DFT results

[r²SCAN+SOC] Be1 Hg1 Te4 Zn2 (P-42m, no. 111): theoretical E_g = 1.0 eV
[r²SCAN+D3(BJ)] 1T-niobium ditelluride (P-3m1, no. 164), +2.25% uniaxial strain parallel to [11-20]: unit-cell parameter a = 3.696 Å, c = 6.807 Å, density = 7.084 g/cm^3, mean NN distance = 2.794 Å, shortest Nb nearest-neighbour distance = 2.794 Å, first-shell Nb bond distance (max.) = 2.807 Å; vs observed: NbTe2 (P-3m1): a = 3.66 Å (nanostructure); unstrained NbTe2 (hexagonal): density 7.6 g/cm³ (298 K)
[SG4] ordered Nb0.5Ta0.5B (Pmc21, no. 26): volume = 11 Å³/atom
[SCAN] N2 Na1 Ta1 (I-42d, no. 122): volume = 15 Å³/atom
[hybrid DFT (HSE06)] A15 trichromium silicide, -1.2% equibiaxial strain in (001) (remark: without LO-TO splitting): top zone-centre optical mode = 462 cm-1
[hybrid DFT (HSE06)] ordered In0.8Al0.2As0.4Sb0.6 (Cm, no. 8): theoretical E_g = 0.5 eV
[hybrid DFT (HSE06)] Pd2AuZn6 (P-62m) (remark: doubtful: it includes the strain energy of another functional's geometry): E_f = -0.4 eV per atom
[DFT (PBEsol)] As5 In6 Sb1 (Cm, no. 8): E_f = -0.1 eV per atom
[EV93] Au1 Se2 Y1 (R-3m, no. 166): theoretical E_g = 1.7 eV
[r²SCAN+D3(BJ)-ATM] elpasolite K2LiAlH6: E_f = -0.4 eV per atom
[DFT (PBEsol)] Mn9Co2Pt (P-3m1): volume = 11 Å³/atom
[DFT (PBEsol)] ordered Mg0.4Zn0.6Te (I-4m2, no. 119), +1.5% uniaxial strain parallel to [110]: volume = 30 Å³/atom
[DFT (PBEsol)] Cl6 Li2 Pb1 Sn1 (R3, no. 146): single-crystal elastic constant C13 = 11.45 GPa, single-crystal elastic constant C33 = 25.60 GPa, single-crystal elastic constant C44 = 9.60 GPa, polycrystalline Poisson's ratio ν (Hill average) = 0.314, speed of sound (longitudinal, polycrystalline) = 2.850 km/s, shear sound speed (polycrystalline) = 1.484 km/s
[DFT (PBEsol)] In1 O4 Rh1 (P21/c, no. 14) (remark: without LO-TO splitting): top zone-centre optical mode = 687 cm-1
[DFT (PBEsol)] Pt1 Ta5 (C2/m, no. 12), +1.5% equibiaxial strain in (100): lowest optical-branch frequency at the BZ center (negative for an imaginary mode) = 98.72 cm-1
[hybrid DFT (HSE06)] Al2 In1 N3 (P3m1, no. 156), +1.5% equibiaxial strain in (10-10): theoretical smallest valence-to-conduction band gap at the same k-point = 1.960 eV